DFT results

HSE06+D3(BJ) predicts that tetradymite-type Bi<sub>2</sub>Se<sub>2</sub>Te has a computed smallest direct gap of 1.060 eV. Experimentally, Bi2Se2Te (alloy, R-3m) has a band gap of 0.25 eV (ARPES at 10-80 K). HSE06 predicts that V<sub>3</sub>Cr [Immm] has a computed bandgap of 0.00 eV. HSE06 predicts that Mg<sub>4</sub>LaY [F-43m] (-1.5% isotropic strain within the (110) plane) (remark: without LO-TO splitting) has a top zone-centre optical mode of 321 cm^-1. GFN1-xTB (tight binding) gives ordered Sn<sub>0.25</sub>Si<sub>0.25</sub>Ge<sub>0.5</sub> [P3m1] (uniaxially strained by +3% along [1-100]) (remark: without LO-TO splitting) a top zone-centre optical mode of 344 cm^-1. PBEsol gives SrO3 [Aea2] a frequency of the lowest Γ-point optical mode (negative values denote imaginary frequencies) of 57.21 cm^-1, an average ε<sub>∞</sub> of 3.119 and a long-wavelength index of refraction (isotropic average) of 1.766. HSE06 gives CaHfO<sub>3</sub> [Cmcm] a computed bandgap of 4.74 eV. HSE06 predicts that TiAl [Pm-3m] (in the FeAl lattice) has a D(E) averaged from about 0.2 eV below to about 0.2 eV above E<sub>F</sub> of 0.421 states/eV per atom and a ⟨v<sub>F</sub>⟩ of 6.128 10⁵ m/s. r²SCAN+SOC predicts that SrHgSn [P6<sub>3</sub>mc] (uniaxially strained by -1% along [0001]) has a D(E) averaged from about 0.2 eV below to about 0.2 eV above E<sub>F</sub> of 0.117 states/eV per atom, a strain energy of 0.119 meV per atom and a uniaxial stress (tension positive) of -0.138 GPa. PBEsol predicts that HfAg<sub>2</sub> [P6/mmm] has a frequency of the lowest Γ-point optical mode (negative values denote imaginary frequencies) of 55.28 cm^-1. r²SCAN+SOC predicts that CuGaGe [P4/nmm] has a formation energy from the elements of 0.04 eV/atom. MACE-MPA-0 (machine-learned potential) gives ordered GaInTe<sub>0.5</sub>S<sub>1.5</sub>Se [P1] a formation energy from the elements of -0.52 eV/atom. PBEsol gives LaAu4Sb [F-43m] a formation energy from the elements of -0.48 eV/atom. PET-MAD-S 1.6 (machine-learned potential) predicts that Ba<sub>2</sub>Sb [I4/mmm] (remark: without LO-TO splitting) has a top zone-centre optical mode of 110 cm^-1. r2SCAN predicts that LaMoN<sub>3</sub> [Pmc2<sub>1</sub>] has a frequency of the lowest Γ-point optical mode (negative values denote imaginary frequencies) of 56.19 cm^-1, an average ε<sub>∞</sub> of 11.04 and a long-wavelength index of refraction (isotropic average) of 3.323. PBEsol gives LaYTl<sub>2</sub>TeS<sub>3</sub> [Pm] a longitudinal wave velocity of the polycrystalline aggregate of 3.015 km/s, a polycrystalline transverse sound velocity of 1.714 km/s and an elastic Debye temperature θ<sub>D</sub> of 184.8 K. r2SCAN predicts that ordered LiCaAs<sub>0.5</sub>P<sub>0.5</sub> [P-4m2] (remark: doubtful) has an electron band mass of 0.62 m0.